Compound & Space group & Case & Functional & Calculated smallest direct gap [eV] & measured \\
\hline
ordered Al0.25Sc0.75N & Pmmm & - & PBEsol & 0.172 & - \\
ordered Ba0.5Sr0.5ZrO3 & Imm2 & - & HSE06@PBE & 5.380 & - \\
LiInS2 & P3m1 & - & PBE0 & 2.298 & LiInS2 (Pna21): band gap 3.57 eV (298 K) \\
B3 MgS & - & +1.5% [111] uniaxial strain & GW (G₀W₀@LDA) & 4.975 & - \\
ilmenite-type ZnSnO3 & R-3 & +2% biaxial strain in the (0001) plane & PBEsol & 1.297 & unstrained ZnSnO3 (R-3): optical gap 3.7 eV (at an unstated temperature, by optical absorption) \\
cubic perovskite SrTiO3 & - & -1% biaxial strain parallel to (111) & WC & 2.111 & unstrained SrTiO3 (cubic perovskite, Pm-3m): smallest direct gap 3.75 eV (Γ-Γ) \\
Sn3MgO4 & - & isolated sheet, isotropic in-plane strain of +0.75% & HSE06 & 3.571 & - \\
Ga6AlAs6Sb & Cm & at 1 GPa & HSE06@PBE & 1.114 & - \\
ordered Sn0.5Ge0.5S0.25Se0.75 & Pm & +0.75% shear, axes [001] and [100] & LAK & 1.323 & - \\
perovskite HgTiO3 & R-3c & - & PBE & 1.466 & - \\
ScTaO4 & Cmmm & - & PBE & 2.558 & - \\
antifluorite Li2Te & - & - & r2SCAN & 3.915 & - \\
Pb2SnTiO6 & P4/mmm & - & PBE & 1.879 & - \\
Y2HfZrO7 & Cm & - & HSE06 & 6.107 & - \\
Al2O3 & R-3 & - & HSE06 & 7.789 & Al2O3 (α, corundum, R-3c): band gap 8.75 eV \\
normal spinel Mg2TiO4 & Fd-3m & - & PBE & 4.359 & - \\